{"formula": "rocksalt NaBr", "case": "+3% biaxial strain parallel to (001)", "xc": "PET-OMat-S (machine-learned potential)", "remark": "without LO-TO splitting", "top zone-centre optical mode [cm⁻¹]": 141, "lab value": "NaBr (Fm-3m): highest zone-centre phonon = 135 cm⁻¹ (film, far-infrared transmission)"}
{"formula": "orthorhombic ScB7P8", "sg": "Pmm2", "xc": "r2SCAN+D3(BJ)", "formation energy from the elements [eV atom⁻¹]": 0.04}
{"formula": "CoFe", "sg": "Pm-3m", "case": "at 6 GPa", "xc": "PBEsol", "remark": "doubtful", "DOS near E_F (about ±0.2 eV) [states/eV per atom]": 0.699, "mean Fermi velocity ⟨v_F⟩ [10⁵ m/s]": 3.462}
{"formula": "VNiP2S6", "sg": "C2", "xc": "PBE", "largest on-site spin moment [Bohr magnetons]": 2.160}
{"formula": "hexagonal MgSn3", "sg": "P63/mmc", "xc": "PBE+D3(BJ)", "DOS at E_F [states/eV per atom]": 0.562}
{"formula": "trigonal S", "sg": "P3221", "case": "+1.5% biaxial strain parallel to (0001)", "xc": "PET-OMAD-S+D3(BJ) (machine-learned potential)", "ΔE vs. the undeformed cell [meV per atom]": 1.043, "average of the two in-plane principal stresses (tension taken as positive) [GPa]": 0.514}
{"formula": "monoclinic Mg3Cd4HgSe8", "sg": "Pm", "xc": "revPBE+D3", "calculated band gap [eV]": 1.21}
{"formula": "PbBi2Se4", "case": "sheet, +3% uniaxial strain in its plane, at right angles to a shortest lattice vector, other dimensions held", "xc": "PBEsol", "electron affinity [eV]": 5.30}
{"formula": "monoclinic MnFeB8", "sg": "P2/m", "xc": "rev-vdW-DF2", "remark": "doubtful", "DOS near E_F (about ±0.2 eV) [states/eV per atom]": 0.196, "spin polarization near the Fermi level [%]": -12.96}
{"formula": "WC-type TaN", "xc": "PBE", "minimum optical phonon frequency ω_min at the Γ point (imaginary modes negative) [cm⁻¹]": 516.4}
{"formula": "rhombohedral In2PN", "sg": "R3m", "xc": "PBE", "formation energy from the elements [eV atom⁻¹]": 0.11}
{"formula": "WVCN", "sg": "I-4m2", "xc": "PBEsol", "DOS near E_F (about ±0.2 eV) [states/eV per atom]": 0.655, "spin polarization near the Fermi level [%]": 5.67, "largest on-site spin moment [Bohr magnetons]": 0.368}
{"formula": "hexagonal Ge2Sb2Te5", "sg": "P-3m1", "xc": "GLLB-SC", "calculated smallest valence-to-conduction band gap at the same k-point [eV]": 0.709, "lab value": "optical gap = 0.5 eV (hexagonal)"}
{"formula": "rhombohedral LuNiFeO4", "sg": "R3m", "case": "+2.4% biaxial strain parallel to (0001)", "xc": "PBE", "largest on-site spin moment [Bohr magnetons]": 2.957, "average of the two in-plane principal stresses (tension taken as positive) [GPa]": 4.183}
{"formula": "monoclinic Ta3Nb4VN8", "sg": "Cm", "xc": "SevenNet-l3i5 (machine-learned potential)", "minimum optical phonon frequency ω_min at the Γ point (imaginary modes negative) [cm⁻¹]": 105.7}
{"formula": "hexagonal TaPI", "sg": "P-6m2", "case": "P-6m2 ordering, 30% unlike pairs", "xc": "PBE+D3(BJ)", "atomic volume [Å3/atom]": 21.2}